hexagonal SnNi (space group #194) / r²SCAN / density: 8.665 g/cm³ / mean distance to the nearest neighbour: 2.563 Å / lattice constant a: 3.945 Å / lattice constant c: 5.044 Å / mean distance from the Ni site to its 8 nearest neighbours: 2.583 Å; vs experiment: a = 4.048, c = 5.123 Å (NiAs type, 298 K)
trigonal CdAuAs (space group #156) / GGA-PBEsol / lowest optical phonon at the zone centre (negative if imaginary): 97.31 cm⁻¹
CuAu-ordered CuInTe₂ / r²SCAN / highest zone-centre vibration of the computed cell: 178.2 cm⁻¹
cubic InHf₃B (space group #221) / LDA / formation energy: -0.39 eV/atom
CdRuPdIn (space group F-43m) / HISS+SOC (remark: without LO-TO splitting) / highest zone-center phonon frequency: 189 cm-1
Ca2SnSiAs4 (space group I-4) / GGA-PBEsol (remark: without LO-TO splitting) / highest zone-center phonon frequency: 406 cm-1
orthorhombic SnPb₂S₃ (space group #71) / GGA-PBEsol (remark: without LO-TO splitting) / highest zone-center phonon frequency: 207 cm-1
WO3 (space group P-421m), -1.5% biaxial strain in the (100) plane / GGA-PBEsol / volume: 13.7 Å³/atom; vs experiment: unstrained WO3 (P21/c): volume 13.22 Å³/atom (diffraction)
Hg2Zn4S5Se (space group R3m), +1% biaxial strain in the (0001) plane / Stillinger-Weber (force field) / lowest optical phonon at the zone centre (negative if imaginary): 32.61 cm⁻¹
trigonal Au₉Pt₂Li (space group #164) / r²SCAN / lowest optical phonon at the zone centre (negative if imaginary): 36.16 cm⁻¹
Rb2CdF2Cl2 (space group I4/mmm) / r2SCAN+D3(BJ) (remark: without LO-TO splitting) / highest zone-center phonon frequency: 332 cm-1
rhombohedral AlIn₇As₈ (space group #160) / MS1 (remark: doubtful: it includes the strain energy of another functional's geometry) / formation energy: -0.29 eV/atom